DFT (r2SCAN) run on V2MoCo in P4/mmm finished: calculated band gap = 0.00 eV
hybrid DFT (HSE06) run on CaAg2US4 in Cm, No. 8 finished: calculated band gap = 1.66 eV
hybrid DFT (HSE06) run on Sr2CeNpAs4 in P2/m (remark: HSE06's gap comes out well under the semilocal one, so its electrons may have settled in another state) finished: calculated band gap = 0.00 eV
r2SCAN+rVV10 run on Sr3PuTe4 in P4/mmm, No. 123 finished: calculated band gap = 0.00 eV
hybrid DFT (HSE06) run on Mg2Te2O7 in Cm, No. 8 finished: calculated band gap = 4.49 eV
hybrid DFT (HSE06) run on NaUO2Br2 in Amm2, No. 38 finished: calculated band gap = 3.68 eV
DFT (r2SCAN) run on Th3AgC in Cmcm finished: calculated band gap = 0.00 eV
r2SCAN+U+rVV10 run on Cs2MoSCl5 in I4mm finished: calculated band gap = 1.64 eV
hybrid DFT (HSE06) run on layered perovskite distrontium iridium tetroxide finished: calculated band gap = 0.92 eV [observed: band gap = 0.7 eV (layered perovskite, K2NiF4 type, 77 K, scanning tunnelling spectroscopy)]
hybrid DFT (HSE06) run on Ca3SiO4Br2 in P-1, No. 2 finished: calculated band gap = 5.75 eV
DFT (r2SCAN) run on Sr5Pb3 in I4/mcm, No. 140 finished: calculated band gap = 0.00 eV
hybrid DFT (HSE06) run on V(SO4)2Cl in C2/m finished: calculated band gap = 1.53 eV
hybrid DFT (HSE06) run on SnN2 in Pa-3 finished: calculated band gap = 2.35 eV
r2SCAN+rVV10 run on Rb2KAgCl4 in Cmcm finished: calculated band gap = 3.61 eV
hybrid DFT (HSE06) run on RbV4S8 in C2/m finished: calculated band gap = 0.37 eV
hybrid DFT (HSE06) run on Li3P11 in Cm finished: calculated band gap = 1.80 eV
DFT (r2SCAN) run on RbPdTl in P21/m, No. 11 finished: calculated band gap = 0.00 eV
DFT (r2SCAN) run on ScZrRuZn in F-43m, No. 216 finished: calculated band gap = 0.00 eV
hybrid DFT (HSE06) run on Tl3PaSb3S8 in R-3m, No. 166 finished: calculated band gap = 0.74 eV
hybrid DFT (HSE06) run on La3Mn2N5 in Immm, No. 71 finished: calculated band gap = 0.50 eV
hybrid DFT (HSE06) run on VTc2O8 in C2/m, No. 12 finished: calculated band gap = 0.78 eV
hybrid DFT (HSE06) run on CuC12N4H8Br2 in P-1, No. 2 finished: calculated band gap = 2.98 eV
hybrid DFT (HSE06) run on LiBaScSe3 in Cmcm, No. 63 finished: calculated band gap = 1.96 eV
DFT (r2SCAN) run on Sc2PdZn16 in R3m, No. 160 finished: calculated band gap = 0.00 eV
hybrid DFT (HSE06) run on InGeF5 in C2/m, No. 12 finished: calculated band gap = 4.01 eV
hybrid DFT (HSE06) run on Cs2Li2HfTe4 in C222, No. 21 finished: calculated band gap = 2.49 eV
DFT (r2SCAN) run on Ti6Ga2C in P-62m, No. 189 finished: calculated band gap = 0.00 eV
DFT (r2SCAN) run on Cr2Rh3Pt4 in C2/m, No. 12 finished: calculated band gap = 0.00 eV
r2SCAN+rVV10 run on NaLiCeCl6 in P-31c, No. 163 finished: calculated band gap = 1.83 eV
hybrid DFT (HSE06) run on C5H4O3 in P21/c, No. 14 finished: calculated band gap = 4.58 eV
DFT (r2SCAN) run on Na5SrCl7 in Cmcm finished: calculated band gap = 5.90 eV
hybrid DFT (HSE06) run on HgAsS2 in C2, No. 5 finished: calculated band gap = 1.83 eV